Calculations on Sr2BiSbO4BrCl [Pm] (at 2 GPa) with HSE06 yield a volume of 21 Å³ per atom. Calculations on monoclinic Ba1 F1 Sb1 Se2 [P2_1/c] with r2SCAN+D3(BJ) yield a volume of 28 Å³ per atom. In the lab, Ba1 F1 Sb1 Se2 (P-1) shows a volume of 26.88 Å³/atom (293 K, diffraction). Calculations on MoFe2Pt [I-4m2] with PBEsol (remark: doubtful) yield a net magnetic moment of 0.8 μB per atom. Calculations on orthorhombic Mg2 S1 Se1 Te3 Zn3 [C222_1] with HSE06 (remark: doubtful: it includes the strain energy of another functional's geometry) yield a formation energy of -0.8 eV per atom. With WC, we obtain for cubic scandium bismuthide [Pm-3m] a volume of 25 Å³ per atom. With PBEsol, we obtain for orthorhombic B6 Nb5 [Cmmm] (under biaxial strain of -0.5% in the (001) plane) a volume of 11 Å³ per atom. Calculations on cubic Au1 Ni4 Ti1 [F-43m] (external pressure of 2.5 GPa) with WC yield a density of states within about 0.2 eV of the Fermi level of 0.650 states/eV per atom. Calculations on Hf2CoIn [P4/mmm] with WC yield a net magnetic moment of 0.2 μB per atom. With MS2, we obtain for cubic Ag1 Hf1 Zn2 [Fm-3m] (in the unit cell of LaAgZn2) a density of states within about 0.2 eV of the Fermi level of 0.520 states/eV per atom and a mean Fermi velocity of 5.397 10⁵ m/s. With PET-OMat-S (machine-learned potential), we obtain for ScHf2Fe9 [R-3m] (-4.5% uniaxial strain along [0001]) an energy relative to the unstrained cell of 18.52 meV/atom and a uniaxial stress, positive in tension of -9.820 GPa. Calculations on monoclinic C12H6Se6 [C2/c] (external pressure of 2 GPa) with HSE06+D3(BJ) (remark: doubtful: the cell isn't fully relaxed) yield a volume of 13 Å³ per atom. Experiment gives C12H6Se6 (C2/c) at ambient pressure a volume of 16.01 Å³/atom (295 K, diffraction). With OFR2, we obtain for CoCr2Se4 [C2/m] (+1.5% biaxial strain in the (001) plane) a net magnetic moment of 1.0 μB per atom. With PET-OMat-S (machine-learned potential), we obtain for trigonal Cu7 Ni5 [P3m1] (under biaxial strain of -2.4% in the (0001) plane) an energy relative to the unstrained cell of 15.55 meV/atom and a mean in-plane stress, positive in tension of -9.785 GPa. With vdW-DF3-opt2, we obtain for InSeBr [P3m1] a calculated smallest direct gap of 1.558 eV. With r2SCAN, we obtain for cubic barium aluminum niobate [Fm-3m] (remark: doubtful: it includes the strain energy of another functional's geometry) a formation energy of -3.2 eV per atom. Calculations on In8AsP3Sb4 [C2] with r2SCAN yield a formation energy of -0.3 eV per atom. With r2SCAN, we obtain for CePd2Al3In5 [Cm] (+3% biaxial strain in the (100) plane, other dimensions held) a calculated band gap of 0.0 eV. With r2SCAN, we obtain for orthorhombic Co1 Fe1 Ni14 [Amm2] a calculated band gap of 0.0 eV. With LDA+U, we obtain for CsKReBr6 [F-43m] (remark: not the ground state; doubtful: the gap is so narrow that the bands may be inverted) a hole mass (harmonic mean over directions) of 1.556 m_e. Calculations on Heusler FeCo2Ge with SOGGA yield a mean Fermi velocity of 2.086 10⁵ m/s, a spin polarisation near the Fermi level of -68.75 % and a largest spin moment on one atom of 2.757 μB. With PBEsol, we obtain for rhombohedral Cd1 La2 Mn1 O6 [R-3] a net magnetic moment of 0.3 μB per atom. Calculations on cubic Ag1 Pd1 Tl1 Zn1 [F-43m] with HSE06 (remark: without LO-TO splitting) yield a highest zone-center phonon frequency of 125 cm⁻¹. Calculations on monoclinic Ga1 In3 S4 Te2 [Cm] with r2SCAN yield a lattice constant a of 13.71 Å, a lattice constant b of 4.022 Å, a lattice constant c of 11.90 Å, a density of 4.465 g/cm³, a mean distance to the nearest neighbour of 2.470 Å and a β of the conventional cell of 115.3 °. Calculations on Mo2Al3 [I4/mmm] (at 3 GPa) with r2SCAN yield a lattice constant a of 3.302 Å, a lattice constant c of 13.73 Å, a density of 6.053 g/cm³, a mean distance to the nearest neighbour of 2.630 Å, a shortest distance from Mo to its first shell of neighbours of 2.549 Å and a longest distance from Mo to its first shell of neighbours of 2.895 Å.